Cs2Na3LiP2 (space group Pm) by DFT-PBEsol => incompressibility 17 GPa
SnGeSi (space group P3m1) by DFT-r2SCAN => ΔHf 0.10 eV/atom
tetragonal HgRh2NiC (space group P4/mmm, #123) by WC => density of electronic states g(E) within roughly 0.2 eV on either side of the Fermi level 0.308 states/eV per atom
trigonal ordered CdBe2S1.5Se1.5 (space group P3m1, #156) by DFT-HSE06 => incompressibility 71 GPa
monoclinic InPS3 (space group C2/m, #12) by HSE06+D3(BJ) => calculated E_gap 0.95 eV
η-AuSn4 (space group Ccce), -3% uniaxial strain along [100] by DFT-r2SCAN => volume 25.2 Å^3/atom [experiment: unstrained AuSn4 (Aea2): volume = 24.84 Å³/atom (diffraction)]
monoclinic PbFe2I6 (space group C2/m, #12) by DFT-HSE06 => calculated E_gap 2.84 eV
hexagonal RbAlSi (space group P63/mmc, #194) by DFT-PBEsol => incompressibility 33 GPa
rhombohedral ordered InSbS1.5Te1.5 (space group R-3m, #166), on the lattice of Bi2Sb2S3Te3 by r2SCAN+rVV10 (remark: doubtful) => density of electronic states g(E) within roughly 0.2 eV on either side of the Fermi level 0.291 states/eV per atom
tetragonal ordered Mg0.2Hg0.8Se0.8Te0.2 (space group I-4m2, #119), +1.2% biaxial strain in the (001) plane by DFT-r2SCAN => out-of-plane strain ε⊥ for the (001) orientation -1.863 %
rhombohedral Ga4Al3P4As3 (space group R3m, #160) by MACE-MPA-0 (machine-learned potential) => ΔHf -0.46 eV/atom
tetragonal VNi6Bi (space group P4/mmm, #123), -3% biaxial strain in the (001) plane, other dimensions held by N12 (remark: doubtful: the average over energy may be far from the value at the Fermi level itself, and can even change the other way) => density of electronic states g(E) within roughly 0.2 eV on either side of the Fermi level 0.750 states/eV per atom